Simulation summary

Formula	Space group	Case	Theory	Remark	Volume per atom [A^3/atom]	expt.
Ca3CdO4	No. 123	-	r²SCAN+rVV10	-	13.4	-
CoP6Te2	P-62m	-	DFT-PBEsol	-	19.5	-
MgCdGeSiO6	No. 146	(0001) in-plane biaxial strain of +3%	PET-MAD-S 1.6 (machine-learned potential)	-	10.5	-
CuPt-ordered In0.5Ga0.5P	-	-	GFN1-xTB (tight binding)	-	24.1	-
MgGd2Ge2	No. 127	+1.5% strain applied along the [001] axis	DFT-PBE	-	23.3	unstrained MgGd2Ge2 (P4/mbm): volume 22.77 Å³/atom (diffraction)
LaCuOS	P4/nmm	-	PBE+D3(BJ)	-	16.6	volume 17.00 Å³/atom (diffraction)
La5In3	P63/mcm	-	DFT-r2SCAN	-	35.0	-
ordered Ge0.9375Si0.0625	No. 156	(0001) in-plane biaxial strain of +2.4%	Tersoff (force field)	-	23.3	-
Pt2Ni3Cu5	No. 12	+3% strain applied along the [100] axis	PET-OMat-S (machine-learned potential)	-	12.4	-
C15 Au2Pb	-	(110) in-plane biaxial strain of +1.2%	DFT-r2SCAN	-	21.9	unstrained Au2Pb (Fd-3m): volume 20.75 Å³/atom (diffraction)
Zr2GeSiO8	No. 5	-	rigid-ion Morse (force field)	doubtful	25.5	-
Ga5AlAs6	Cm	+0.8% uniaxial strain along [001]	SevenNet-0 (machine-learned potential)	-	23.8	-
Al4HfZrC5	No. 160	-0.75% strain applied along the [11-20] axis	MACE-MPA-0 (machine-learned potential)	-	12.0	-
ordered SnTe0.5S0.5	No. 123	-	DFT-PBEsol	-	27.7	-
PbSiGe2	No. 160	-1% strain applied along the [1-100] axis	PET-OMat-S (machine-learned potential)	-	27.2	-
BaMgAsF	No. 129	-	DFT-PBEsol	-	22.7	-